DFT results

- AlMg4 (I4/m): LDA N(E) within ~0.2 eV of EF 0.406 states/eV per atom
- La2GeMoO8 (I-4): vdW-DF-cx ΔEf -2.80 eV/atom
- AgInSe2 (P2/m): PET-OMat-S (machine-learned potential) lowest zone-centre optic mode frequency (negative when imaginary) 21.19 1/cm
- Sn3Ge5 (P-43m): PBEsol volume 27.2 A^3/atom
- MgNi2IrB (P4/mmm), fixed IrNi2InB cell: r2SCAN average nearest-neighbor distance 2.147 Å, average distance from the Mg site to its 12 nearest neighbors 2.815 Å
- MnGe2I6 (C2/m), fixed MgGe2I6 cell: HISS magnetic moment per atom 0.56 μB per atom
- SrHN (I4mm): PET-OMAD-S (machine-learned potential) (remark: without LO-TO splitting) ω_max(Γ) 3227 1/cm
- Cd2ZnSeTeS (Cc): HISS calculated energy band gap 2.39 eV
- Co4N (Pm-3m): r2SCAN magnetic moment per atom 1.36 μB per atom
- SnGe3Si6 (Imm2): LDA lowest zone-centre optic mode frequency (negative when imaginary) 58.15 1/cm
- InMnAgTe3 (P1): PET-OMat-S (machine-learned potential) volume 33.8 A^3/atom
- AlAgCs2Cl6 (Fm-3m), fixed Cs2KAlCl6 cell: HSE06 calculated energy band gap 3.70 eV
- PtBaS6 (P-1): PBEsol elastic-constant Debye temperature TD 178.8 K
- TeSbBr (P3m1): r2SCAN+D3(BJ) ΔEf -0.49 eV/atom
- wolframite nickel tungstate, -0.75% biaxial strain parallel to (010): HSE06 (remark: not the ground state) max. atomic spin moment ms 1.752 Bohr magnetons, energy relative to the unstrained structure 1.116 meV per atom, average in-plane normal stress (+ tensile, − compressive) -2.223 GPa [observed: NiWO4 (P2/c): ordered moment 2.25 μB (for Ni, by neutron diffraction, on a single crystal)]
- Al10AgCu (C2/m): r2SCAN volume 15.6 A^3/atom
- YRhZn (Cmcm): BEEF-vdW N(E) within ~0.2 eV of EF 0.535 states/eV per atom
- Nb2HfSi2C5 (P3m1): MS-PBEl volume 13.0 A^3/atom
- zincblende cadmium sulfide (F-43m), [110] axis strained by +2%, remaining dimensions unchanged: HSE06 calculated minimum direct band gap 1.817 eV [observed: unstrained CdS (sphalerite, F-43m): band gap 2.42 eV (298 K)]
- wurtzite beryllium sulfide (P6_3mc), +0.75% biaxial strain parallel to (11-20): PBEsol lowest zone-centre optic mode frequency (negative when imaginary) 157.2 1/cm
- AlIn2AsSb2 (P3m1), +2% biaxial strain parallel to (0001): r2SCAN lowest zone-centre optic mode frequency (negative when imaginary) 26.22 1/cm
- zincblende zinc selenide (F-43m): optB88-vdW (remark: without LO-TO splitting) ω_max(Γ) 195 1/cm [observed: highest zone-centre phonon 205 cm⁻¹ (zinc blende, powder, 300 K, Raman scattering)]
- In3NaAs2Te2 (P-4m2): r2SCAN (remark: without LO-TO splitting) ω_max(Γ) 220 1/cm
- Nb2Zr2CN (P3m1): optB86b-vdW N(E) within ~0.2 eV of EF 0.686 states/eV per atom
- hexagonal-diamond germanium, +2.4% biaxial strain parallel to (11-20): Tersoff (force field) lowest zone-centre optic mode frequency (negative when imaginary) 110.4 1/cm
- D03 GaFe3 (Fm-3m): HSE12 (remark: doubtful) volume 13.6 A^3/atom [observed: GaFe3 (Pm-3m): volume 12.67 Å³/atom (diffraction)]
- SnNi2 (Pmmn): LDA N(E) within ~0.2 eV of EF 0.475 states/eV per atom
- Al3Ga2InSb6 (P3m1), -1% biaxial strain parallel to (11-20): r2SCAN (remark: without LO-TO splitting) ω_max(Γ) 334 1/cm
- Na2Ta2SeS3 (P3m1): r2SCAN+rVV10+SOC (remark: doubtful) hole eff. mass (directional harmonic avg.) 0.612 m_0
- In6AsP2Sb3 (C2/m): r2SCAN longitudinal wave velocity of the polycrystalline aggregate 3.826 km/s, aggregate shear-wave velocity VS 1.926 km/s, elastic-constant Debye temperature TD 220.7 K
- WSnCaO6 (P312): r2SCAN electron effective mass m* 0.77 m_0
- W2Nb (Cmcm), -2.4% biaxial strain in the (100) plane: LDA N(E) within ~0.2 eV of EF 0.415 states/eV per atom, energy relative to the unstrained structure 31.66 meV per atom, average in-plane normal stress (+ tensile, − compressive) -13.42 GPa